Relaxed structures from a DFT study of Ru on Si's site in ZrSiO4 (I41/amd)

They can include metastable forms and reference structures, such as a clean host or a free molecule. Learned potentials proposed many of the starting structures, and made any amorphous part.

A periodic cell (O64RuSi15Zr16, charge +3, net moment 1 μB), relaxed in DD-RSH-CAM with forces of up to 0.30 eV/Å left:
96
Lattice="6.6226 -6.6226 5.988 6.6226 6.6226 5.988 -6.6226 -6.6226 5.988" pbc="T T T"
O 0.394 0.346 1.13
O -1.194 -1.575 2.629
O 1.211 -1.702 2.655
Si 0.002 -1.639 3.726
Zr 3.389 1.644 3.746
O 3.356 -2.885 4.143
O 3.295 -0.449 4.156
O -0.023 -2.844 4.81
O 0.021 -0.386 4.761
Zr -0.036 -4.965 5.248
Si 3.309 -1.675 5.227
O -4.498 -4.959 5.6
O 2.431 -4.969 5.592
O 2.067 1.66 5.644
O 4.497 1.652 5.639
O -2.088 -4.958 5.671
O 2.095 -1.666 6.299
O 4.522 -1.68 6.309
O 5.005 -4.977 6.412
Si -3.315 -4.972 6.727
Zr -0.005 -1.67 6.722
Zr 6.612 -1.478 6.715
Si 3.276 1.658 6.719
Zr 6.62 4.829 6.708
Si 3.406 -4.967 6.856
O 0.023 -6.165 7.125
O 0.027 -3.772 7.117
O 6.948 -3.611 7.226
O 6.586 0.489 7.154
O 6.58 2.852 7.156
O -3.34 -6.172 7.809
O -3.398 -3.78 7.822
O 3.308 0.452 7.796
O 3.314 2.863 7.796
O 3.232 -6.179 7.894
O 3.235 -3.751 7.89
Ru 6.322 -4.992 7.987
Zr -3.312 -8.276 8.221
Zr 3.287 -8.281 8.238
Si -0.022 -4.966 8.2
Zr 3.287 -1.648 8.238
Si 6.586 1.671 8.249
O -1.216 -8.268 8.644
O 1.19 -8.297 8.65
O -1.221 -1.692 8.631
O 1.187 -1.653 8.634
O 5.418 -1.681 8.628
O 7.824 -1.61 8.645
O -1.239 -4.96 9.269
O 1.129 -4.964 9.326
O 7.703 -5.045 9.34
O 5.399 1.661 9.326
O 7.788 1.665 9.324
O 5.275 -4.967 9.355
Zr 9.837 1.654 9.607
Si -0.017 -8.295 9.725
Si -0.019 -1.665 9.705
Si 6.616 -1.655 9.723
Zr 3.344 1.659 9.686
Zr 3.129 -4.966 9.778
O 3.313 -9.491 10.134
O 9.91 -2.87 10.144
O 3.306 -0.436 10.139
O 9.973 -0.435 10.125
O 3.276 -7.068 10.168
O 3.284 -2.861 10.162
O -0.012 -9.507 10.814
O -0.028 -7.061 10.791
O -0.024 -2.877 10.789
O 6.629 -2.907 10.759
O 6.61 -0.451 10.806
O -0.013 -0.445 10.777
Zr 0.142 -11.617 11.023
Si 3.296 -8.287 11.224
Zr -0.054 -4.96 11.201
Si 3.304 -1.645 11.222
Si 9.929 -1.642 11.214
Zr 6.557 -4.958 11.345
O 4.46 -4.965 11.636
O 2.022 -4.964 11.653
O 2.077 -8.279 12.293
O 4.506 -8.292 12.302
O 2.086 -1.66 12.29
O 4.514 -1.645 12.299
O 8.719 -1.647 12.293
O 11.146 -1.627 12.291
Si 3.254 -4.968 12.699
Zr 6.619 -1.64 12.721
O 6.541 -6.176 13.146
O 6.545 -3.759 13.151
O 3.252 -6.173 13.773
O 3.258 -3.765 13.775
Zr 3.305 -8.285 14.211
Si 6.55 -4.97 14.208
O 7.812 -4.973 15.222
O 5.384 -4.972 15.349

A periodic cell (O64RuSi15Zr16, charge +3, net moment 1 μB), relaxed in DD-RSH-CAM with forces of up to 0.16 eV/Å left:
96
Lattice="6.6226 -6.6226 5.988 6.6226 6.6226 5.988 -6.6226 -6.6226 5.988" pbc="T T T"
O 0.349 0.323 1.158
O -1.196 -1.59 2.634
O 1.208 -1.706 2.658
Si 0 -1.645 3.731
Zr 3.389 1.655 3.744
O 3.357 -2.883 4.144
O 3.29 -0.446 4.154
O -0.022 -2.85 4.815
O 0.017 -0.395 4.769
Zr -0.029 -4.967 5.249
Si 3.308 -1.672 5.227
O -4.501 -4.963 5.605
O 2.423 -4.967 5.596
O 2.068 1.661 5.643
O 4.496 1.654 5.637
O -2.086 -4.961 5.671
O 2.094 -1.664 6.301
O 4.521 -1.678 6.308
O 5.002 -4.964 6.406
Si -3.313 -4.966 6.727
Zr -0.006 -1.673 6.727
Zr 6.615 -1.496 6.714
Si 3.277 1.657 6.719
Zr 6.616 4.809 6.713
Si 3.403 -4.965 6.856
O 0.024 -6.166 7.126
O 0.028 -3.773 7.12
O 6.956 -3.621 7.214
O 6.585 0.477 7.152
O 6.58 2.838 7.156
O -3.36 -6.165 7.812
O -3.375 -3.773 7.819
O 3.309 0.452 7.796
O 3.315 2.863 7.796
O 3.231 -6.178 7.892
O 3.236 -3.75 7.891
Ru 6.322 -4.979 7.98
Zr -3.314 -8.275 8.222
Zr 3.288 -8.282 8.238
Si -0.022 -4.968 8.201
Zr 3.288 -1.647 8.238
Si 6.587 1.656 8.249
O -1.217 -8.263 8.638
O 1.19 -8.294 8.644
O -1.219 -1.686 8.636
O 5.421 -1.691 8.627
O 1.189 -1.648 8.641
O 7.829 -1.594 8.647
O -1.239 -4.964 9.269
O 1.128 -4.966 9.328
O 5.274 -4.977 9.338
O 7.699 -4.977 9.335
O 5.4 1.654 9.328
O 7.791 1.659 9.322
Zr 9.839 1.655 9.607
Si -0.017 -8.288 9.718
Si -0.018 -1.658 9.713
Si 6.62 -1.657 9.721
Zr 3.346 1.657 9.686
Zr 3.127 -4.966 9.777
O 3.311 -9.493 10.135
O 9.913 -2.864 10.143
O 3.307 -0.436 10.14
O 9.979 -0.428 10.13
O 3.277 -7.069 10.166
O 3.282 -2.862 10.163
O -0.009 -9.503 10.8
O -0.026 -7.062 10.79
O -0.024 -2.878 10.791
O 6.634 -2.913 10.753
O 6.608 -0.454 10.807
O -0.013 -0.44 10.789
Zr 0.142 -11.6 11.014
Si 3.298 -8.287 11.224
Zr -0.055 -4.97 11.202
Si 3.3 -1.646 11.223
Si 9.931 -1.638 11.214
Zr 6.562 -4.969 11.343
O 4.461 -4.967 11.63
O 2.024 -4.965 11.653
O 2.08 -8.28 12.293
O 4.508 -8.291 12.302
O 2.081 -1.659 12.291
O 4.511 -1.645 12.3
O 8.719 -1.646 12.292
O 11.146 -1.63 12.294
Si 3.257 -4.967 12.697
Zr 6.618 -1.641 12.715
O 6.543 -6.177 13.147
O 6.546 -3.761 13.146
O 3.258 -6.17 13.773
O 3.26 -3.764 13.773
Zr 3.306 -8.281 14.212
Si 6.551 -4.969 14.206
O 7.814 -4.969 15.22
O 5.386 -4.967 15.346
